DFT results

Cd5S4Se [R3m], +0.8% biaxial strain in the (10-10) plane / PBE+D3 / computed band gap 0.69 eV
LuYCo4 [F-43m], no spin / GGA-PBE / computed band gap 0.00 eV
trigonal CdMgO4Zn2 [P3m1], +1% biaxial strain in the (11-20) plane / GGA-PBE / computed band gap 0.60 eV
orthorhombic AgCoGe2 [Pmn21] / GGA-PBE / computed band gap 0.00 eV
ScTaC2 [R-3m], +1.6% biaxial strain in the (0001) plane, other dimensions held / r²SCAN / computed band gap 0.00 eV
trigonal CaMg2Sb2 [P-3m1] / PBE0@PBE / computed band gap 2.03 eV
orthorhombic PtSn4 [Ccce], +1.5% biaxial strain in the (001) plane / AM05 / computed band gap 0.00 eV; vs experiment: unstrained PtSn4 (orthorhombic PtSn4 type, Ccce): band gap = 0 eV (metallic, no gap)
orthorhombic tungsten monocarbide [Cmcm] / AM05 / computed band gap 0.00 eV; vs experiment: WC (P-6m2): band gap = 0 eV (a metal, no gap)
hexagonal AgAsBr2Sn2 [P-6m2], on the lattice of KSn2AsBr2 / GGA-PBEsol / computed band gap 0.00 eV
monoclinic aluminum orthoniobate, +1% uniaxial strain along [001] / HSE06@PBE / computed band gap 5.54 eV
orthorhombic Hf3N2Zr [Amm2] / GGA-PBEsol / computed band gap 0.00 eV
1T-hafnium(IV) sulfide [P-3m1], -3.6% biaxial strain in the (0001) plane / PBE+D3(BJ) / computed band gap 0.45 eV; vs experiment: unstrained HfS2 (CdI2-type layered hexagonal, P-3m1): band gap = 2.01 eV (single crystal, 300 K, optical absorption)
cubic Al3BP4 [P-43m] / LDA / computed band gap 1.04 eV
Ca4P2O [I4/mmm] / HSE06@PBE / computed band gap 2.21 eV
InGa3AlAs5 [Imm2], on the lattice of InGa3AlSb5 / r²SCAN+D3(BJ) / computed band gap 0.00 eV
Ba2H3NO6 [P-62m], on the lattice of Sr2H3NO6 / r²SCAN / computed band gap 2.44 eV
monoclinic Cd2N4WZn [Pc], +0.75% biaxial strain in the (001) plane / PBE0@PBE / computed band gap 3.18 eV
trigonal HfSTe [P3m1], +2% uniaxial strain along [11-20] / AM05 / computed band gap 0.00 eV
rhombohedral thallium bismuth disulfide [R-3m] / GGA-PBE / computed band gap 0.50 eV; vs experiment: band gap = 0.4 eV
monoclinic Cu2ScZr [Pm] / r²SCAN / computed band gap 0.00 eV
rhombohedral AlNaSSe [R3m], on the lattice of AgAlSSe / HSE / computed band gap 2.19 eV
LaSnAlTiO6 [F-43m] / SCAN / computed band gap 2.29 eV
CdAgPO4 [Cmcm], -1.5% biaxial strain in the (001) plane / GGA-PBE / computed band gap 1.07 eV
cubic In3N4Sc [Pm-3m], -4.5% biaxial strain in the (001) plane / HSE / computed band gap 1.34 eV